At the HSE06 level, tetragonal Cs<sub>2</sub>MgH<sub>4</sub> in I4/mmm shows a calculated smallest direct gap of 4.248 eV.
According to PBEsol, MgCd3S2Se2 in R3m (at 1.5 GPa) has a calculated smallest direct gap of 0.862 eV.
According to B3LYP, tetragonal MgCu<sub>2</sub>SnSe<sub>4</sub> in I-4 (sheared by +4.5% between the [110] and [001] axes) has a calculated smallest direct gap of 1.175 eV.
At the DD-RSH-CAM level, gamma-CsPbI3 in Pnma shows a calculated smallest direct gap of 3.871 eV.
According to HSE06, rhombohedral ordered In<sub>0.6</sub>Al<sub>0.4</sub>P<sub>0.6</sub>Sb<sub>0.4</sub> in R3m has a calculated smallest direct gap of 0.236 eV.
At the DD-RSH-CAM level, rhombohedral Zr<sub>3</sub>S<sub>2</sub>Se<sub>4</sub> in R3 ([0001] axis strained uniaxially by +1%) shows a calculated smallest direct gap of 1.948 eV.
According to HISS+SOC, WO3 in Pm-3m has a calculated smallest direct gap of 3.239 eV. In experiments on WO3 (P21/c), the smallest direct gap is 3.5 eV (direct optical gap, photoelectrochemical).
According to r2SCAN, tetragonal HgPbSe<sub>2</sub> in P-4m2 ((110) biaxial strain, ε = +2%) has a calculated smallest direct gap of 0.956 eV.
At the HSE06 level, monoclinic ordered Sc<sub>0.5</sub>In<sub>0.5</sub>N in C2/m shows a calculated smallest direct gap of 2.565 eV.
According to HSE06+D3(BJ), monoclinic N<sub>3</sub>SO<sub>2</sub>F in Cc (at a pressure of 0.5 GPa) has a calculated smallest direct gap of 6.333 eV.
At the HSE06 level, monoclinic BaAu<sub>2</sub>SiTe<sub>3</sub>Se in Cm (at the lattice parameters of BaAg<sub>2</sub>SiTe<sub>3</sub>Se) (remark: doubtful) shows a calculated smallest direct gap of 1.128 eV.
According to B3PW91, K2NiF4-type Ca<sub>2</sub>SiO<sub>4</sub> (sheared by +4.5% between the [001] and [100] axes) has a calculated smallest direct gap of 7.232 eV.
According to LDA, Hf2SnS2Se4 in P3m1 (+2% uniaxial strain along [11-20]) has a calculated smallest direct gap of 1.113 eV.
According to HSE06, orthorhombic ordered InP<sub>0.8</sub>As<sub>0.2</sub> in Imm2 has a calculated smallest direct gap of 1.158 eV.
According to HSEsol, monoclinic CdInGaSe<sub>2</sub>Te<sub>2</sub> in C2 has a calculated smallest direct gap of 1.753 eV.
At the HSE12s+SOC level, rhombohedral Zr<sub>3</sub>Si<sub>4</sub>C<sub>7</sub> in R3m shows a calculated smallest direct gap of 1.497 eV and a hole mass (harmonic mean over directions) of 1.727 m_e.
At the RS-DDH level, monoclinic YInSc<sub>2</sub>Ga<sub>2</sub>N<sub>6</sub> in Cm shows a calculated smallest direct gap of 2.767 eV.
At the r2SCAN0 level, CsInO2 in R3m shows a calculated smallest direct gap of 4.680 eV.
According to r2SCAN, tetragonal LiGaO<sub>2</sub> in I-42d has a calculated smallest direct gap of 3.898 eV. In the lab, LiGaO2 (Pna21) shows a band gap of 5.6 eV (powder, optical band gap).
At the LDA (VWN) level, Zr2N2O in I4/mmm shows a calculated smallest direct gap of 1.852 eV.
At the HSE06 level, CsK₂I₃ in P3̄m1 (on the lattice of RbK2I3) shows a calculated smallest direct gap of 4.940 eV.
At the evGW0@r2SCAN level, orthorhombic Bi<sub>2</sub>WO<sub>6</sub> in Aea2 ([010] axis strained uniaxially by -0.75%) shows a calculated smallest direct gap of 3.697 eV.
At the HISS level, cubic TiRuCoGa in F-43m (at a pressure of 2 GPa) (remark: doubtful) shows a calculated smallest direct gap of 0.763 eV.
According to HSE06, orthorhombic LaYO<sub>3</sub> (+2.4% (001) biaxial strain, out-of-plane dimension fixed) has a calculated smallest direct gap of 6.206 eV.